DFT results

Calculations on tetragonal spinel CuCr₂O₄ (transition: Curie) with r²SCAN+U fit to orders yield a Curie-Weiss temperature by the fit to orders of -353 K. Experimentally, CuCr2O4 (spinel) has a Curie-Weiss temperature of -600 K. With r²SCAN, we obtain for Pt3Al (space group Pm-3m) a density of 17.28 g/cm³, an energy above competing phases of 17 meV/atom, a cohesive energy of 5.88 eV/atom and a states at Fermi level of 0.69 per eV per atom. In the lab, Pt3Al (phase not stated) shows a density of 17.453 g/cm³ (X-ray). With r²SCAN+U, we obtain for Ba₂CoO₄ (space group P2₁/c, No. 14) a net moment of 0.0 μB per atom. With r²SCAN, we obtain for Mg₂Ge₃O₈ (space group C2/m, No. 12) a calculated band gap of 4.1 eV. Calculations on Sc2TiO5 (space group Cmc21) with HSE06 yield a calculated band gap of 5.0 eV. With HSE06, we obtain for stannite Cu₂ZnGeSe₄ (space group I-42m, No. 121) a calculated least direct gap of 0.88 eV, a calculated band gap with spin-orbit coupling of 0.80 eV, a density of 5.45 g/cm³ and an energy above competing phases of 7 meV/atom. When it is measured, the density is 5.54 g/cm³ (tetragonal stannite, calculated from X-ray cell). When Cu2ZnGeSe4 (phase not stated) is measured, the band gap is 1.63 eV (direct). When Cu2ZnGeSe4 (I-4) is measured, the band gap is 1.38 eV (powder, diffuse reflectance). Calculations on Sr₃(BO₃)As (space group P6₃/mmc, No. 194) with r²SCAN+rVV10 yield a calculated band gap of 2.5 eV. With r²SCAN, we obtain for a scheelite-type PbWO₄(123) slab a surface energy of 0.3 J/m². Calculations on CaCoTi(AsO4)3 (space group R3c) with r²SCAN+U yield a volume of 14 Å³ per atom. With Boltzmann equation in r²SCAN, we obtain for Ca3(BO3)As (space group P63/mmc) a share of the lattice thermal conductivity that is tunnelling between modes in r2SCAN at 300 K of 8.60 %, a ratio of the best direction's lattice thermal conductivity to the worst's at 300 K by the Boltzmann equation in r2SCAN of 1.11, a lattice thermal conductivity in its worst direction at 300 K by the Boltzmann equation in r2SCAN of 3.05 W/(m K), a mean width of the phonons, as a share of their frequency, in r2SCAN at 300 K of 2.7 % and a mean lattice thermal conductivity at 300 K by the Boltzmann equation in r2SCAN of 3.16 W/(m K). Calculations on an Y₃Co₂Ge₇(111) slab (space group Cmmm, No. 65) (spin polarization neglected) with r²SCAN yield a surface energy of 1.2 J/m². With r²SCAN, we obtain for Ba₄PtO₆ (space group R-3c, No. 167) a volume of 18 Å³ per atom. In the lab, it shows a volume of 17.26 Å³/atom (diffraction).